Simulation summary

[r2SCAN meta-GGA] CeNiAs2 (space group P4/nmm): mass per unit volume = 7.49 g cm⁻³, signed distance to the hull of all other phases (positive above) = 45 meV per atom, cohesive energy = 4.57 eV atom⁻¹, electronic density of states at the Fermi level N(EF) = 1.12 per eV per atom
[PBEsol+DMFT at 600 K with a fixed double counting] Ni3Fe3O8 (space group R-3m), double counting: fixed, kelvin: 600: magnetic-ion PDOS normalized to the total DOS at the poorer DMFT gap edge (0 when the gap is absent or determined by a wide band) = 0.0 %
[HSEsol] CsNbCl6 (space group C2/c): atomic volume = 29.3 Å³/atom
[r2SCAN meta-GGA] MgBe2Se3 (space group C2): mass per unit volume = 3.88 g cm⁻³, signed distance to the hull of all other phases (positive above) = 53 meV per atom, cohesive energy = 3.88 eV atom⁻¹
[r2SCAN meta-GGA] Os6GaB3 (space group P-6m2), no spin: formation enthalpy = -0.13 eV atom⁻¹
[r²SCAN+rVV10] KMg2AlTe4 (space group I-42m): total magnetic moment per atom = 0.00 μ_B/atom
[r2SCAN meta-GGA] CuCN (space group P6_3mc): mass per unit volume = 4.20 g cm⁻³, signed distance to the hull of all other phases (positive above) = 430 meV per atom, cohesive energy = 5.01 eV atom⁻¹ [lab value: CuCN (phase not stated): density 2.91 g/cm³]
[r2SCAN meta-GGA] Ba2Mn3FeGe4 (space group P4_2/nnm): maximum magnetic moment on an individual atom = 3.93 Bohr magnetons, saturation magnetization = 0.00 T, abs((N_↑ − N_↓)/(N_↑ + N_↓)) at EF = 0.0 %, E(lowest non-FM order) − E(FM) = -102 meV per magnetic atom
[HSE06+D3] MgThN2 (space group R-3m): total magnetic moment per atom = 0.00 μ_B/atom
[r²SCAN+U] V2OF5 (space group C2): mass per unit volume = 3.55 g cm⁻³, signed distance to the hull of all other phases (positive above) = 13 meV per atom
[r²SCAN, harmonic] K2NbHO3 (space group I4mm): r2SCAN wavenumber of the lowest Γ-point optical phonon (negative when imaginary) = -86 1/cm, highest Γ-point phonon frequency without LO-TO splitting (r2SCAN) = 1062 1/cm, r2SCAN frequency of the softest cell-doubling mode (imaginary shown as negative) = -83 1/cm, r2SCAN most negative phonon frequency (0 if no imaginary modes) = -86 1/cm, highest phonon frequency calculated with r2SCAN = 1148 1/cm
[r²SCANh] Pb2ZnWO6 (space group Imm2): total magnetic moment per atom = 0.00 μ_B/atom
[r2SCAN meta-GGA] Rb2Mn5O8 (space group C2): atomic volume = 15.7 Å³/atom
[HSE06 hybrid DFT] AgTaS3 (space group Cmcm): calculated minimum direct energy gap = 0.89 eV, mass per unit volume = 6.84 g cm⁻³, signed distance to the hull of all other phases (positive above) = 19 meV per atom [lab value: AgTaS3 (phase not stated): density 6.82 g/cm³ (orthorhombic, layered)]
[r²SCAN linear response, Monte Carlo] A-site-ordered perovskite HoCu3Fe4O12 (space group Im-3): Néel point calculated by the linear-response method = 613 K
[r2SCAN meta-GGA] NaCuCo2O4 (space group P-3m1): formation enthalpy = -1.35 eV atom⁻¹
[r²SCAN+U] CuNiF5 (space group P-1): total magnetic moment per atom = 0.00 μ_B/atom
[DFT (PBE)] Cs2ZnSn4 (space group P2/c): mass per unit volume = 4.03 g cm⁻³, signed distance to the hull of all other phases (positive above) = 20 meV per atom, cohesive energy = 2.38 eV atom⁻¹
[r²SCAN+rVV10] AuIn2SnP3 (space group P3m1): atomic volume = 26.6 Å³/atom
[r2SCAN meta-GGA] FeS (space group R32): total magnetic moment per atom = 0.00 μ_B/atom
[r²SCAN+U+rVV10] Fe3Cl8 (space group P-3): maximum magnetic moment on an individual atom = 3.84 Bohr magnetons, saturation magnetization = 0.24 T, E(lowest non-FM order) − E(FM) = -63 meV per magnetic atom
[r2SCAN meta-GGA] CsRuF3 (space group P4/mmm): calculated minimum direct energy gap = 0.93 eV
[r²SCAN+U] Sr2CoO4 (space group P2_1): maximum magnetic moment on an individual atom = 2.94 Bohr magnetons, saturation magnetization = 0.00 T, E(lowest non-FM order) − E(FM) = -9 meV per magnetic atom
[r²SCAN0] CsBeAsO4 (space group Pna21): atomic volume = 15.1 Å³/atom [lab value: volume 15.20 Å³/atom (293 K, diffraction)]